First-principles data

| crystal | symmetry | system | method | volume per atom [Å³/atom] | lab value |
|---|---|---|---|---|---|
| TaRuCo | #194 | under an applied pressure of 6 GPa | r2SCAN+rVV10 | 13.2 | - |
| CdZn4S3Te2 | #160 | - | DFT (r2SCAN) | 24.2 | - |
| In2Ga2PAs3 | #156 | under an applied pressure of 6 GPa | r2SCAN+D3(BJ)-ATM | 22.8 | - |
| hexagonal close-packed Sr | - | - | vdW-DF2 | 54.8 | Sr (Fm-3m): volume = 56.32 Å³/atom (diffraction) |